* Sc2Ba2O5 (space group Ima2, No. 46): r2SCAN meta-GGA enthalpy of formation -3.41 eV per atom
* Na2GeRuO6 (space group C2/c): r2SCAN meta-GGA ρ 4.42 g/cm^3, energy above the lowest-energy combination of other phases 60 meV atom⁻¹, cohesive energy per atom 4.45 eV per atom
* rocksalt YS (space group Fm-3m, No. 225): r2SCAN meta-GGA ρ 4.76 g/cm^3, energy above the lowest-energy combination of other phases -45 meV atom⁻¹, cohesive energy per atom 5.80 eV per atom, density of states at the Fermi level 0.45 per eV per atom [measured: density = 4.92 g/cm³ (cubic)]
* BeIr3Sr2 (space group P63/mmc, No. 194): r2SCAN meta-GGA ρ 11.51 g/cm^3, energy above the lowest-energy combination of other phases 239 meV atom⁻¹, cohesive energy per atom 4.99 eV per atom, density of states at the Fermi level 0.84 per eV per atom
* Mg(OH)2 (space group Fdd2): r2SCAN+rVV10 ρ 2.66 g/cm^3, energy above the lowest-energy combination of other phases 41 meV atom⁻¹, cohesive energy per atom 4.30 eV per atom [measured: Mg(OH)2 (P-3m1): cohesive energy = 2005.9 kJ/mol (298.15 K, atomisation enthalpy at 298 K); Mg(OH)2 (brucite, P-3m1): density = 2.39 g/cm³]
* Co5Sc (space group F-43m, No. 216), double counting: fixed, kelvin: 600: PBEsol+DMFT at 600 K with a fixed double counting spectral weight on magnetic ions normalised to the total at the poorer edge of the DMFT energy gap, assigned 0 if there is no gap or a broad band sets it 0.0 %
* LiNi2MnO4 (space group Cmce): r2SCAN+U ρ 5.59 g/cm^3, energy above the lowest-energy combination of other phases 4 meV atom⁻¹
* Cs2MnO3 (space group Cmcm): r2SCAN+U atomic volume 22.5 Å3/atom
* Cr2Se2Cl (space group Pnma, No. 62): r2SCAN meta-GGA atomic volume 20.8 Å3/atom
* AuCoSe2Br4 (space group Fdd2, No. 43), gap: HSE06, wavelength: 589, thickness: 500: r2SCAN+rVV10 with independent particles and HSE06's gap spread in the absorption edge across light polarizations 0.30 eV, α(589 nm) 18.49 per μm, maximum theoretical power conversion efficiency (PCE) of a solar absorber layer 500 nm thick 28.2 %, high-frequency dielectric constant ε∞ in the independent-particle approximation 8.58
* ScTl3 (space group P63/mmc), no spin: r2SCAN meta-GGA enthalpy of formation -0.06 eV per atom
* Mn3Li4GeP2 (space group P4mm, No. 99): r2SCAN meta-GGA largest altermagnetic splitting between spin-up and spin-down bands 0.53 eV, average altermagnetic spin splitting 0.103 eV, energy of the lowest non-altermagnetic order relative to the lowest altermagnetic order -0.8 meV per magnetic atom
* BeKP (space group P4/nmm, No. 129): r2SCAN+rVV10 ρ 2.28 g/cm^3, cohesive energy per atom 3.29 eV per atom
* ZrLu2O3F4 (space group C2, No. 5), gap: HSE06, wavelength: 589, thickness: 500: r2SCAN with independent particles and HSE06's gap, where absorption reaches 1 per μm (remark: by direct transitions alone, 0.14 eV above the indirect gap) absorption onset (α = 1 μm⁻¹) 6.85 eV
* BiAgO2 (space group C2/c, No. 15), spin-unpolarized: r2SCAN meta-GGA enthalpy of formation -0.80 eV per atom
* Co2NaO4 (space group P-1, No. 2): r2SCAN+U atomic volume 10.8 Å3/atom
* K3AuO (space group Pm-3m): HSE06 hybrid DFT calculated smallest direct band-gap energy Eg,dir 1.53 eV
* Mn2Li4P2S (space group P4/nmm, No. 129): r2SCAN meta-GGA calculated smallest direct band-gap energy Eg,dir 1.38 eV
* WBa2AgO6 (space group C2/m, No. 12): r2SCAN meta-GGA atomic volume 14.7 Å3/atom
* Ni3MnCa2 (space group R-3m, No. 166), transition: Curie: PBE force theorem, mean field TC (MFA, magnetic force theorem) 337 K
* SnS (space group P-6m2): DFT (PBE) magnetization M 0.00 μB per atom
* Ag3K3As2 (space group R-3m, No. 166): DFT (PBE) atomic volume 28.7 Å3/atom [measured: volume = 27.64 Å³/atom (diffraction)]
* Ta6GaSn (space group Pm-3): DFT (PBE) shear elastic modulus 26 GPa, Young's modulus 74 GPa
* CoFeAs (space group Pnma, No. 62): r2SCAN meta-GGA maximum magnetic moment on an individual atom 2.83 Bohr magnetons, μ0M 0.74 T, magnitude of the spin polarization at the Fermi level 7 %, energy of the lowest non-ferromagnetic order relative to the ferromagnetic state 30 meV per magnetic atom